Formula  Symmetry  System  Theory  Result  experiment
Y2Si7O2  R-3m  -  hybrid DFT (HSE06)  calculated band gap 0.99 eV  -
Hf5Lu2N8  I4/mmm  -  DFT (r2SCAN)  contrast of the reflectance between polarisations at 633 nm 5 points; mean ε2 of the transitions between bands from 800 to 2500 nm 1.1; mean absorption of a small sphere in water from 700 to 1350 nm 30.5 μm² per μm³; mean absorption of a small sphere in water from 400 to 700 nm 6.7 μm² per μm³  -
Ga2Ca5O3N2  I4/mmm  -  DFT (r2SCAN)  energy of formation -2.03 eV/atom  -
PbDy3C  Pm-3m  (210) slab  DFT (r2SCAN)  work function 3.23 eV  -
Al3GaN4  P3m1  -  hybrid DFT (HSE06)  lattice thermal conductivity in its best direction at 300 K by the Boltzmann equation in HSE06 196.38 W/(m K)  -
Fe4B6O13  I-42m  -  hybrid DFT (HSE06)  largest atomic moment 3.34 μB; magnetisation 0.00 T; lead of parallel spins over the best other order -32 meV per magnetic atom  -
NbTa3Ca4N8  R-3m  (01-12) slab  DFT (r2SCAN)  surface energy 1.03 J/m2  -
stannous sulfide  P4_12_12  -  r2SCAN+rVV10  calculated band gap 0.74 eV  SnS (Pnma): band gap 1.06 eV (single crystal, XPS and inverse photoemission)
TeSeO4  Pnma  -  hybrid DFT (HSE06)  volume 16.6 Å³/atom  TeSeO4 (P1): volume 15.14 Å³/atom (diffraction)
CrB4  Pnnm  (101) surface, no spin  DFT (r2SCAN)  work function 5.27 eV  -
Cd2YBaLi3Sb4  P2_1/m  -  DFT (r2SCAN)  calculated least direct gap 0.47 eV  -
DyRe2  P63/mmc  -  DFT (PBEsol)  resistivity at 300 K of a square wire 8 nm wide 53.2 μΩ cm  -
In2SeS2  I4_1md  (213) slab  r2SCAN+rVV10  surface energy 0.58 J/m2  -
Sc3B4S  R-3m  (01-15) slab  DFT (r2SCAN)  work function 3.53 eV  -
yttrium tungstate  P-1  gap: HSE06, wavelength: 420, thickness: 500  r2SCAN with independent particles and HSE06's gap  spread of the onset of absorption between polarisations 0.17 eV; absorption coefficient at 420 nm 0.00 per μm; limiting solar efficiency of a film 500 nm thick 0.0 %; electronic permittivity by independent particles 3.41; Abbe number 38.6  -
Ga3Se2S  C2/m  -  r2SCAN+rVV10  net moment 0.00 μB/atom  -